Computed values

When NaCl-type cesium iodide (+1.5% (001) biaxial strain) is calculated with DFT (PBEsol), the density is 3.761 g/cm^3, the mean NN distance is 3.810 Å, the minimum first-shell distance around Cs is 3.810 Å, the distance from cesium to the furthest atom in its first coordination sphere is 3.879 Å and the strain component in the direction normal to (001) is -0.308 %. As measured, unstrained CsI (CsCl type, Pm-3m) has a density of 4.51 g/cm³.

We ran r2SCAN meta-GGA on TaP in I41md (remark: without LO-TO splitting) and found that its highest-frequency Γ mode without LO–TO splitting is 411 1/cm. Experiment gives it a highest zone-centre phonon of 410.9 cm⁻¹ (non-centrosymmetric body-centred tetragonal (NbAs type), single crystal, 300 K, polarized micro-Raman).

We ran DFT (PBEsol) on Li₂CdPb in Fm3̄m and found that its DOS within ~0.2 eV of E_F is 0.320 states/eV per atom and its average Fermi velocity is 10.68 10⁵ m/s.

We ran r2SCAN meta-GGA on ordered In₀.₇₅Ga₀.₂₅P in R3m and found that its density is 4.588 g/cm^3, its mean NN distance is 2.479 Å, its length of lattice vector a is 4.095 Å, its c lattice constant is 40.23 Å and its avg. NN distance at the P site (4 neighbors) is 2.511 Å.

We ran PET-OMat-S (machine-learned potential) on MgIn in P4/mmm (-1% (110) biaxial strain) (remark: doubtful: it relaxed to a cell whose proportions differ from the given one's by over 8%; without LO-TO splitting) and found that its highest-frequency Γ mode without LO–TO splitting is 191 1/cm.

We ran GW (G0W0@PBE) on TlGaF₄ in I4̄m2 and found that its calculated E_g^dir is 7.114 eV.

We ran DFT (PBE) on AlInGa₄N₆ in Cm (+2.25% shear, axes [100] and [010]) and found that its conduction-band effective mass is 0.16 m₀.

When a nanosheet of MoSTe is calculated with DFT (PBE) (remark: doubtful), the hole effective mass (harmonic mean over directions) is 5.001 m₀.

We ran PBE0@PBE on In₂Ga₂SSe₃ in P3m1 (-2% (0001) biaxial strain) and found that its calculated E_g^dir is 2.191 eV.

We ran SevenNet-l3i5 (machine-learned potential) on Pb2TiSnO6 in Pmm2 (remark: without LO-TO splitting) and found that its highest-frequency Γ mode without LO–TO splitting is 669 1/cm.

When Sr₃HfTiO₇ in I4mm (-2% (110) biaxial strain) is calculated with PET-OMAD-S (machine-learned potential), the strain-induced change in total energy is 9.752 meV atom⁻¹ and the average in-plane normal stress (+ tensile, − compressive) is -5.927 GPa.

When CdZnGe₄O₁₀ in Amm2 is calculated with r2SCAN meta-GGA, the calculated E_g^dir is 2.467 eV.

We ran r2SCAN meta-GGA on a nanosheet of CdTeMoO₆ and found that its conduction-band effective mass is 1.09 m₀.

We ran DFT (PBEsol) on VWC₂ in P6̄m2 and found that its density is 9.604 g/cm^3, its mean NN distance is 2.034 Å, its length of lattice vector a is 3.524 Å, its c lattice constant is 4.161 Å and its avg. NN distance at the V site (4 neighbors) is 2.046 Å.

We ran revPBE on LiAg₂ in P3̄m1 and found that its DOS within ~0.2 eV of E_F is 0.295 states/eV per atom and its average Fermi velocity is 10.98 10⁵ m/s.

We ran DFT (PBE) on cesium strontium bromide (CsSrBr₃) in P1 (at 2 GPa) and found that its mean atomic volume is 39.8 Å3/atom.

When CoNiAl2 in P4/mmm is calculated with DFT (PBE), the DOS within ~0.2 eV of E_F is 0.458 states/eV per atom, the average Fermi velocity is 4.923 10⁵ m/s, the spin polarisation of the electronic states near the Fermi level is 21.98 % and the largest atomic spin magnetic moment is 0.529 μ_B.

We ran MS2 on NbFeSb in F-43m and found that its mean atomic volume is 17.0 Å3/atom.

We ran DFT-LDA on KNaNiF₄ in Fmm2 (at 7.5 GPa) and found that its magnetic moment is 0.00 μ_B/atom.

When Al3V3As8 in R3 is calculated with PET-OMat-S (machine-learned potential), the G_VRH is 12.32 GPa, the modulus of elasticity (Hill average) is 34.11 GPa, the c11 is 66.97 GPa, the c12 is 41.36 GPa, the c13 is 40.72 GPa and the c33 is 63.37 GPa.

We ran PBE+D3(BJ) on zinc-blende indium phosphide in F4̄3m (+2.4% shear, axes [110] and [001]) and found that its min. optical phonon freq. at Γ (imag. as negative) is 297.3 1/cm.

When Co₂NiSi₆ in P3̄m1 (-1.2% (0001) biaxial strain) is calculated with GFN1-xTB (tight binding) (remark: without LO-TO splitting), the highest-frequency Γ mode without LO–TO splitting is 373 1/cm.

We ran DFT (PBEsol) on YAlN₂ in R3̄m and found that its hole effective mass (harmonic mean over directions) is 0.443 m₀, its G_VRH is 101.1 GPa, its modulus of elasticity (Hill average) is 259.3 GPa, its c11 is 350.3 GPa and its c12 is 138.6 GPa.

We ran DFT-LDA on ScH2 in Fm-3m (on the lattice of TiH2) and found that its calculated VBM–CBM gap is 0.00 eV.